{"compound": "Cd4HgTe5", "space_group": "I-4m2", "system": "Hg_Cd (q = 0) (site 1 of 2), 30-atom simulation cell", "method": "hybrid DFT (HSE06)", "theoretical largest gap near EF [eV]": 1.024, "theoretical E_gap (HOMO-LUMO) [eV]": 1.024, "experimental value": "undoped Cd4HgTe5 (alloy, F-43m): band gap = 1.05 eV (300 K, optical transmission)"}